Calculated properties

mTASK predicts that a neutral missing Ga atom (V(Ga)) (next to 2 P and 2 Sb) in ordered Ga0.5Al0.5P0.75Sb0.25 [Amm2, No. 38] (32-atom supercell) has a calculated largest gap near E_F of 0.212 eV and a calculated occupied-unoccupied gap of 0.000 eV.
MACE-MPA-0 (machine-learned potential) predicts that NbMo4Cr [P4/mmm] has a lowest ω_opt(Γ) (< 0 if imaginary) of 91.79 cm-1.
r2SCAN predicts that a (110)-oriented AlCo2Si surface [Fm-3m, No. 225] (7.9-Å-thick slab) has a total magnetic moment per atom of 0.29 μB per atom.
AM05 predicts that neutral interstitial Bi (Bi(i)) in BiBa4Se2 [I41/amd, No. 141] (28-atom supercell) has an electronic density of states near the Fermi level (within about 0.4 eV) of 0.409 states/eV per atom.
HISS predicts that InKSbH [R3m, No. 160] (remark: doubtful) has a directional harmonic mean hole mass ⟨1/m_h*⟩⁻¹ of 0.220 mₑ.
HSE06 gives Sn2SrCs2S4 [C2/m, No. 12] a calculated E_gap of 1.42 eV.
HSE06 predicts that a (010)-oriented Mo2Nb2TaSi10 surface [Fmmm, No. 69] (8.0-Å-thick slab) has a WF of 4.31 eV.
rVV10 gives a freestanding sheet of ordered Hf0.5Zr0.5S2 [C2/m, No. 12] (number of layers: 2) a cleavage energy E_cl of 0.39 J m-2.
PBEsol gives Ag2SiAs2 [I-42d] a formation energy per atom of 0.04 eV/atom.
r2SCAN predicts that a Ge-for-Al substitution (Ge(Al)) (site 2 of 6) in Al11Re4 [P-1, No. 2] (4.55% Ge substitution) has a unit-cell edge length a of 5.106 angstrom, a cell length b of 5.185 angstrom, a unit-cell parameter c of 8.942 angstrom, an average distance from the dopant site to its 11 nearest neighbors of 2.796 angstrom and a relative variation of the volume per atom of -0.080 %.
HSE06 predicts that WCa3N3 [P63/m, No. 176] has an electronic density of states near the Fermi level (within about 0.4 eV) of 0.188 states/eV per atom.
LDA predicts that a (110)-oriented Zn4Ag3Co surface [P4/mmm, No. 123] (10.1-Å-thick slab) has a calculated E_gap of 0.00 eV.
HSE06+D3(BJ) predicts that ordered WS1.4Se0.6 [Cm, No. 8] has a calculated E_gap of 1.53 eV. When WS1.4Se0.6 (alloy, P63/mmc) is measured, the optical gap is 1.81 eV (1 layer, micro-photoluminescence peak).
r2SCAN gives an As-for-P substitution (As(P)) in MgSr3P [Pm-3m, No. 221] (1 of 8 replaced) a unit-cell edge length a of 5.932 angstrom, an average distance from the dopant site to its 6 nearest neighbors of 2.998 angstrom and a relative variation of the volume per atom of 0.634 %.
r2SCAN predicts that a (11-20)-oriented SnAg3Mg4 surface [R-3m, No. 166] (9.5-Å-thick slab) has a WF of 4.02 eV.
PBEsol gives neutral N in an interstitial position (N(i)) in Cu4AuCa [F-43m, No. 216] (24-atom supercell, referenced to the pure elements) a formation enthalpy of 1.22 eV.